compound, symmetry, measured, method, remark, result
monoclinic MoK₂F₅, C2/c, -, r2SCAN+U, -, maximum local magnetic moment 1.73 μB; net magnetization 0.00 T; FM stabilisation energy against the most favourable competing order -2 meV per magnetic atom
orthorhombic Cu₃GdSr₂O₇, Pmmm, -, r2SCAN+U, -, maximum local magnetic moment 6.88 μB; net magnetization 0.00 T; abs(P(E_F)) 0.00 %; FM stabilisation energy against the most favourable competing order -41 meV per magnetic atom
orthorhombic Ni₄Ti₃As₄, Immm, -, r2SCAN, the magnetic order is undecided, maximum local magnetic moment 0.19 μB; net magnetization 0.05 T; abs(P(E_F)) 6 %; FM stabilisation energy against the most favourable competing order 1 meV per magnetic atom
Ti3Pt, Pm-3n, -, r2SCAN, the magnetic order is undecided, maximum local magnetic moment 0.42 μB; net magnetization 0.09 T; abs(P(E_F)) 3 %; FM stabilisation energy against the most favourable competing order -8 meV per magnetic atom
orthorhombic TiCrNiS₄, Imma, -, r2SCANh, -, maximum local magnetic moment 2.79 μB; net magnetization 0.19 T
La12Co6Al, Im-3, -, r2SCAN, the magnetic order is undecided, maximum local magnetic moment 0.99 μB; net magnetization 0.02 T; abs(P(E_F)) 8 %; FM stabilisation energy against the most favourable competing order -17 meV per magnetic atom
cubic Sn₃Pu, Pm3̄m, -, r2SCAN, -, maximum local magnetic moment 5.26 μB; net magnetization 0.00 T; abs(P(E_F)) 0.00 %; FM stabilisation energy against the most favourable competing order -76 meV per magnetic atom
hexagonal MnGe (manganese monogermanide), P6₃/mmc, "MnGe (B20 cubic, P213): ordered moment 1.83 μB (for Mn, 10 K, neutron powder diffraction); MnGe (B20, P213): saturation moment per atom 0.95 μB (in a saturating field, 5 K, approximate; field-induced technical saturation above about 13 T, helimagnet, magnetization curves)", r2SCAN, -, maximum local magnetic moment 3.32 μB; net magnetization 1.10 T; abs(P(E_F)) 25 %
tetragonal Ni₂O₅S, I4₁/amd, -, r2SCAN+U, -, maximum local magnetic moment 1.69 μB; net magnetization 0.00 T; FM stabilisation energy against the most favourable competing order -2 meV per magnetic atom
orthorhombic MnCo₂Ge, Pmn2₁, "MnCo2Ge (Fm-3m): saturation magnetisation 1.307 T (bulk); MnCo2Ge (Fm-3m): ordered moment 3.25 μB (for Mn, XMCD)", r2SCAN, -, maximum local magnetic moment 3.47 μB; net magnetization 1.61 T; abs(P(E_F)) 29 %
tetragonal Mn₄Sc₄Si₇, I4/mmm, -, r2SCAN, -, maximum local magnetic moment 2.35 μB; net magnetization 0.00 T; abs(P(E_F)) 0.00 %; FM stabilisation energy against the most favourable competing order -50 meV per magnetic atom
cubic TlAgGd₂, Fm3̄m, -, r2SCAN, -, maximum local magnetic moment 7.29 μB; net magnetization 0.00 T; abs(P(E_F)) 0.00 %; FM stabilisation energy against the most favourable competing order -20 meV per magnetic atom
VMo2O6, P42/mnm, -, r2SCANh, -, maximum local magnetic moment 1.42 μB; net magnetization 0.37 T
tetragonal SnAlV₄, P4/mmm, -, r2SCAN, -, maximum local magnetic moment 1.49 μB; net magnetization 0.00 T; abs(P(E_F)) 0.00 %
CdNi2O4, I41/amd, -, r2SCAN+U, -, maximum local magnetic moment 1.03 μB; net magnetization 0.30 T; FM stabilisation energy against the most favourable competing order 2 meV per magnetic atom
Ca2V3O8, C2/m, -, HSE06, the magnetic order is undecided, maximum local magnetic moment 0.79 μB; net magnetization 0.22 T; FM stabilisation energy against the most favourable competing order 0.0 meV per magnetic atom
Ti5Ga4, P63/mcm, -, r2SCAN, the magnetic order is undecided, maximum local magnetic moment 0.65 μB; net magnetization 0.20 T; abs(P(E_F)) 0.00 %; FM stabilisation energy against the most favourable competing order 1 meV per magnetic atom
monoclinic GeV₃O₉, Cc, -, r2SCAN+U, the magnetic order is undecided, maximum local magnetic moment 0.57 μB; net magnetization 0.06 T; FM stabilisation energy against the most favourable competing order 0.9 meV per magnetic atom
orthorhombic Co₆Fe₅Mn, Immm, -, r2SCAN, -, maximum local magnetic moment 3.39 μB; net magnetization 2.42 T; abs(P(E_F)) 45 %; FM stabilisation energy against the most favourable competing order 127 meV per magnetic atom
Magnéli phase V₅O₉, -, -, PBE0, the magnetic order is undecided, maximum local magnetic moment 1.53 μB; net magnetization 0.58 T; FM stabilisation energy against the most favourable competing order 0.0 meV per magnetic atom
cubic BiPd₆Fe, Fm3̄m, -, r2SCAN, -, maximum local magnetic moment 3.61 μB; net magnetization 0.00 T; abs(P(E_F)) 0.00 %; FM stabilisation energy against the most favourable competing order -71.5 meV per magnetic atom
orthorhombic Co₄La₂Ba₂O₁₁, Pmmm, -, r2SCAN+U, -, maximum local magnetic moment 2.60 μB; net magnetization 0.00 T; abs(P(E_F)) 0.00 %
orthorhombic Fe₂Sr₃O₇, Cmcm, "Fe2Sr3O7 (I4/mmm): ordered moment 3.58 μB (for Fe, give or take 0.11, the in-plane moment of an elliptical helix, smaller along c, at 10 K, by neutron diffraction, on a single crystal)", r2SCAN, the magnetic order is undecided, maximum local magnetic moment 3.38 μB; net magnetization 0.62 T; abs(P(E_F)) 34 %; FM stabilisation energy against the most favourable competing order -1 meV per magnetic atom
orthorhombic V₁₀BaO₁₅, Cmce, -, r2SCAN+U, the magnetic order is undecided, maximum local magnetic moment 1.75 μB; net magnetization 0.00 T; FM stabilisation energy against the most favourable competing order -58 meV per magnetic atom